Calculated properties

[GW (G0W0@r2SCAN)] beta-InSe (space group #194), P = 2 GPa: theoretical band gap = 1.45 eV; vs measured: InSe (P63/mmc): band gap = 1.34 eV (as the energy of the lowest free exciton, at 17 K, by optical absorption, on a single crystal)